Simulation summary

crystal & symmetry & case & method & remark & result & measured \\
\hline
ordered Mg0.125Cd0.25Zn0.625Se & P3m1, no. 156 & - & SevenNet-0 (machine-learned potential) & - & Hill-averaged shear modulus GH 17.24 GPa; isotropic Young's modulus in the Voigt–Reuss–Hill (VRH) scheme 46.46 GPa; elastic stiffness c11 73.59 GPa; elastic stiffness c12 41.31 GPa; elastic stiffness c13 33.63 GPa; elastic stiffness c33 93.45 GPa & - \\
B2NP & P-6m2 & - & GFN1-xTB (tight binding) & doubtful: it relaxed to a cell whose proportions differ from the given one's by over 8% & Hill-averaged shear modulus GH 18.17 GPa; isotropic Young's modulus in the Voigt–Reuss–Hill (VRH) scheme 51.61 GPa; elastic stiffness c11 402.7 GPa; elastic stiffness c12 392.1 GPa; elastic stiffness c13 12.02 GPa; elastic stiffness c33 30.93 GPa & - \\
NiAg3 & Pm-3m, no. 221 & on the lattice of PtAg3 & EAM (force field) & - & Hill-averaged shear modulus GH 39.91 GPa; isotropic Young's modulus in the Voigt–Reuss–Hill (VRH) scheme 107.5 GPa; elastic stiffness c11 146.8 GPa; elastic stiffness c12 102.1 GPa; elastic stiffness c44 58.76 GPa; Poisson's ratio (Hill) 0.347 & - \\
ordered Si0.5Ge0.125Sn0.375 & Cm, no. 8 & - & PET-OMat-S (machine-learned potential) & - & Hill-averaged shear modulus GH 34.64 GPa; isotropic Young's modulus in the Voigt–Reuss–Hill (VRH) scheme 86.34 GPa & - \\
L12-ordered PtFe3 & - & - & SevenNet-l3i5 (machine-learned potential) & - & Hill-averaged shear modulus GH 30.27 GPa; isotropic Young's modulus in the Voigt–Reuss–Hill (VRH) scheme 85.45 GPa; elastic stiffness c11 175.3 GPa; elastic stiffness c12 153.4 GPa; elastic stiffness c44 58.12 GPa; Poisson's ratio (Hill) 0.411 & - \\
wurtzite ZnS & P63mc & - & Stillinger-Weber (force field) & - & Hill-averaged shear modulus GH 22.23 GPa; isotropic Young's modulus in the Voigt–Reuss–Hill (VRH) scheme 61.01 GPa; elastic stiffness c11 111.0 GPa; elastic stiffness c12 64.79 GPa; elastic stiffness c13 63.17 GPa; elastic stiffness c33 111.5 GPa & shear modulus = 33.3 GPa (single crystal), Young's modulus = 87.3 GPa (single crystal), C11 = 124 GPa (single crystal, ultrasonic), C12 = 60 GPa (single crystal, ultrasonic), C13 = 50.9 GPa, C33 = 140 GPa (single crystal, ultrasonic) \\
Pd4Bi3Sb & P-6m2, no. 187 & - & MACE-MPA-0 (machine-learned potential) & - & Hill-averaged shear modulus GH 24.04 GPa; isotropic Young's modulus in the Voigt–Reuss–Hill (VRH) scheme 65.92 GPa; elastic stiffness c11 112.6 GPa; elastic stiffness c12 81.16 GPa; elastic stiffness c13 64.94 GPa; elastic stiffness c33 120.5 GPa & - \\
BeMnSeS & Pmm2, no. 25 & - & SevenNet-l3i5 (machine-learned potential) & not the ground state & Hill-averaged shear modulus GH 25.92 GPa; isotropic Young's modulus in the Voigt–Reuss–Hill (VRH) scheme 69.89 GPa & - \\
Mo10Ge3Si3 & Fmm2 & - & PET-OMat-S (machine-learned potential) & - & Hill-averaged shear modulus GH 105.4 GPa; isotropic Young's modulus in the Voigt–Reuss–Hill (VRH) scheme 272.0 GPa; Poisson's ratio (Hill) 0.291; longitudinal sound velocity vl (polycrystalline) 6.365 km/s; vt (polycrystal) 3.458 km/s; Debye characteristic temperature from elastic data 467.2 K & - \\
BiAsSeTe2 & R3m, no. 160 & - & PBE+D3(BJ) & - & Hill-averaged shear modulus GH 27.09 GPa; isotropic Young's modulus in the Voigt–Reuss–Hill (VRH) scheme 66.76 GPa; elastic stiffness c11 91.87 GPa; elastic stiffness c12 20.66 GPa; elastic stiffness c13 27.98 GPa; elastic stiffness c33 49.38 GPa & - \\
BaPbTi2O6 & Fm-3m, no. 225 & - & PBE & - & Hill-averaged shear modulus GH 98.41 GPa; isotropic Young's modulus in the Voigt–Reuss–Hill (VRH) scheme 246.8 GPa; elastic stiffness c11 278.9 GPa; elastic stiffness c12 111.1 GPa; elastic stiffness c44 109.5 GPa & - \\
BAl2P2As & Imm2, no. 44 & - & PET-MAD-S 1.6 (machine-learned potential) & - & Hill-averaged shear modulus GH 61.30 GPa; isotropic Young's modulus in the Voigt–Reuss–Hill (VRH) scheme 150.5 GPa & - \\